Calculated properties

Crystal & Symmetry & Method & Remark & Atomic volume [Å³/atom] & measured \\
\hline
tetragonal bismuth(III) oxychloride & P4/nmm & LAK & - & 19.8 & volume 18.52 Å³/atom (diffraction) \\
Ba₃Dy₂P₄S₁₆ & Pbcn & revPBE+D3 & - & 23.8 & volume 24.72 Å³/atom (293 K, diffraction) \\
CsSbS2 & P21/c & r2SCAN+D3 & - & 32.4 & volume 32.64 Å³/atom (diffraction) \\
zinc-blende aluminum monophosphide & F-43m & LAK & - & 20.8 & - \\
MgNi₃C & Pm-3m & PBE+D3 & - & 10.8 & - \\
Bi₂Ge₃O₉ & P6₃/m & B3LYP & - & 16.1 & volume 14.86 Å³/atom (diffraction) \\
Mo₅Ge₃ & P6₃/mcm & DFT-PBE & - & 15.5 & - \\
gamma-indium(II) selenide & R3m & r2SCANh & - & 30.6 & - \\
MnP-type nickel monosilicide & - & revPBE & - & 12.4 & volume 12.09 Å³/atom (diffraction) \\
antifluorite dilithium telluride & - & B3LYP & - & 23.5 & volume 22.93 Å³/atom (diffraction) \\
CsTi3Bi5 & P6/mmm & r2SCAN+rVV10, at 300 K with vibrations & - & 30.8 & - \\
chromous orthosilicate & Fddd & r2SCAN+D4 & - & 10.7 & volume 10.89 Å³/atom (diffraction) \\
alpha-NiS & P63/mmc & PBE+D3 & D3 may have made this false & 12.9 & volume 13.60 Å³/atom (diffraction) \\
iron(III) selenite & P6₃/m & DFT-PBE & - & 15.4 & volume 14.04 Å³/atom (293 K, diffraction) \\
Ba₂YGaTe₅ & Cmc2₁ & revTPSS & - & 35.5 & volume 34.73 Å³/atom (153 K, diffraction) \\
CrB-type ScSi & Cmcm & RPBE & - & 18.6 & - \\
γ'-molybdenum monocarbide & P6₃/mmc & r2SCAN+D3 & - & 10.3 & - \\
alpha-TeO2 & P41212 & PBE+D3 & - & 14.9 & volume 14.70 Å³/atom (diffraction) \\
Rb2AgVS4 & Fddd & LAK & - & 28.9 & volume 28.16 Å³/atom (diffraction) \\
CdI2-type magnesium diiodide & - & r2SCAN+D4 & - & 34.9 & volume 34.18 Å³/atom (150 K, diffraction) \\
B2 ruthenium monoaluminide & - & DFT-r2SCAN & - & 13.3 & volume 13.39 Å³/atom (diffraction) \\
K₃Nb₂AsSe₁₁ & Cc & r2SCAN-L & - & 28.7 & volume 27.76 Å³/atom (diffraction) \\
NbCo₃ & P6₃mc & B3LYP & - & 13.3 & - \\
ThSi & Pnma & DFT-PBE & - & 24.3 & volume 24.08 Å³/atom (diffraction) \\
rock-salt SrTe & Fm-3m & optB86b-vdW & - & 36.8 & - \\
marcasite-type ruthenium diantimonide & Pnnm & r2SCAN+rVV10 & - & 21.3 & volume 21.05 Å³/atom (diffraction) \\
Ti₂CS & P6₃/mmc & revPBE+D3 & - & 11.8 & volume 12.49 Å³/atom (diffraction) \\
spinel ZnCr2S4 & Fd-3m & r2SCAN+rVV10 & - & 17.7 & volume 17.78 Å³/atom (diffraction) \\
orthorhombic palladium disulfide & - & DFT-PBEsol & - & 18.9 & volume 18.99 Å³/atom (diffraction) \\
trimagnesium diborate & Pnnm & DFT-PBEsol & - & 9.3 & volume 9.29 Å³/atom (diffraction) \\
Cu3N & Pm-3m & vdW-DF2 & - & 15.3 & volume 13.87 Å³/atom (diffraction) \\
B2 ScAu & - & optB86b-vdW & - & 19.2 & volume 19.14 Å³/atom (diffraction) \\